DFT results

Ge3AsP2, atomically thin sheet; r²SCAN (remark: doubtful: it includes the strain energy of another functional's geometry); ΔE_mix vs. isostructural 2D GeP and 2D GeAs: 4.084 meV atom⁻¹
In3GaTe2Se2 (P3m1), Bi substituting for Te (site 1 of 2), 1 in 8; r2SCAN+D3(BJ); length of lattice vector a: 4.080 Å; c-axis lattice parameter: 17.39 Å; mean dopant-site bond length (CN = 3): 2.905 Å; relative change in volume per atom: -0.362 %
LiAlC2O6 (R-3, no. 148), P dopant on an O site, 1 of 24 replaced; GGA-PBE; net spin magnetic moment per cell: 1 μ_B; largest on-site spin moment: 0.174 μ_B
RuO2 (ruthenia) (Pa-3, no. 205), (001) surface plane, 4.8 Å thick layer; GGA-PBEsol; surface formation energy: 1.69 J/m2
BaAlBO3F2 (P-62c, no. 190), La dopant on a Ba site, 1 of 6 replaced; GGA-PBEsol (remark: doubtful: the moment doesn't fit the electron count, so bands are partly filled on this k-mesh); net spin magnetic moment per cell: 0.778 μ_B; largest on-site spin moment: 0.405 μ_B
alpha-germanium(II) selenide, atomically thin sheet, 3 ML; LDA; electron affinity χ: 3.92 eV [experimental value: GeSe (Pnma): electron affinity = 4.27 eV (ionisation energy less the band gap)]
Ga5P2As3 (R3m), Sb substituting for As (site 2 of 3), 1 in 12; GGA-PBEsol; substitution energy E_sub: 0.75 eV
PdZnAl6 (Pmmm, no. 47), neutral O at an interstitial site, 32-atom simulation cell; GGA-PBE; average DOS within approximately ±0.4 eV of the Fermi level: 0.342 states/eV per atom
BiSbSe3 (R3m, no. 160), Cd dopant on a Bi site, 14.3% Cd-doped, under -0.5% (0001) epitaxial strain; PBE+D3(BJ); length of lattice vector a: 4.065 Å; c-axis lattice parameter: 28.23 Å; mean dopant-site bond length (CN = 6): 2.876 Å; relative change in volume per atom: -0.574 %
Sn5C4Ge (Cm, no. 8), neutral C vacancy defect (site 1 of 4), 30-atom simulation cell; r2SCAN+rVV10; average DOS within approximately ±0.4 eV of the Fermi level: 0.179 states/eV per atom
PtCu3 (P2/m), (100) surface, 8.4 Å film; r²SCAN; workfunction: 4.87 eV
Zn5SeTe4 (R3m, no. 160); GGA-PBE (remark: doubtful: it includes the strain energy of another functional's geometry); formation energy from the elements: -0.35 eV per atom
ScInN2 (P4/mmm, no. 123); LDA; Debye temperature derived from elastic moduli: 636.5 K
tetragonal tungstia (P4/nmm, no. 129), neutral H at an interstitial site, 32-atom simulation cell, -0.8% equibiaxial strain parallel to (001); LDA; max. displacement of host atoms: 0.004 Å
Ga2NP (P3m1, no. 156), at a (0001) biaxial strain of -4.5%; GGA-PBE (remark: doubtful); average DOS within approximately ±0.4 eV of the Fermi level: 0.092 states/eV per atom
Li2ZnCl4 (lithium zinc chloride) (I4_1/amd, no. 141), Te dopant on a Cl site, 1 of 16 replaced; PBE0 (remark: doubtful); calculated max. energy gap near E_F: 2.442 eV; net spin magnetic moment per cell: 1 μ_B; largest on-site spin moment: 0.495 μ_B
Ga4PN3 (P-43m, no. 215), Sb dopant on a N site, 1 of 12 replaced; GGA-PBE; substitution energy E_sub: 2.14 eV
WSSe, neutral W vacancy defect in a sheet, 36-atom simulation cell; HSE06 (remark: doubtful); ionization energy: 5.95 eV
SnSi3Ge4 (R3m); GGA-PBE; length of lattice vector a: 4.070 Å; c-axis lattice parameter: 39.99 Å
Sc3GaN4 (I4/mmm, no. 139), (100) surface plane, 9.0 Å thick layer; r²SCAN; ionization energy: 3.93 eV
Ta2NbGe6 (C222, no. 21), (001) surface plane, 13.6 Å thick layer; GGA-PBEsol; calculated E_g: 0.00 eV
MgZnO2 (Pmc2_1, no. 26), (010) surface plane, 11.2 Å thick layer; GGA-PBEsol; ionization energy: 5.20 eV
Nb2CN (Pmmn, no. 59), (010) surface plane, 4.4 Å thick layer; PET-OMAD-S (machine-learned potential); surface formation energy: 1.39 J/m2
NbC (columbium carbide) (I4/mmm, no. 139), neutral N at an interstitial site, 32-atom simulation cell, +1.6% equibiaxial strain parallel to (001); GGA-PBEsol; max. displacement of host atoms: 0.236 Å